formula & symmetry & case & method & result & experimental value \\
\hline
Ir & - & biaxial ε$_∥$ = -1.6%, (111) plane & HSE06 & calculated band gap 0.0 eV & unstrained Ir (Fm-3m): band gap 0 eV (a metal, no gap) \\
LaOs2Al2B & P4/mmm & - & MS-PBEl & calculated band gap 0.0 eV & - \\
Ir2CuGa & Fm-3m & - & PBEsol & calculated band gap 0.0 eV & - \\
orthorhombic CaAl$_2$Se$_4$ & Cccm & - & HSE06 & lowest optical phonon at the zone centre (negative if imaginary) 41.99 cm⁻¹ & - \\
monoclinic La$_2$Ag$_3$Ga & Cm & - & AM05 & density of states within about 0.2 eV of the Fermi level 0.747 states/eV per atom & - \\
trigonal Cu$_2$Al$_3$ & P$\bar{3}$m1 & uniaxial strain ε = +2% along [11$\bar{2}$0] & PBEsol & lowest optical phonon at the zone centre (negative if imaginary) 112.2 cm⁻¹ & - \\
scheelite-type CaZnF$_4$ & - & - & PBEsol & volume 13 Å³/atom & volume 13.00 Å³/atom (diffraction) \\
monoclinic Cd$_3$HgZn$_2$Se$_6$ & Cm & - & PBEsol & bulk modulus 55 GPa & - \\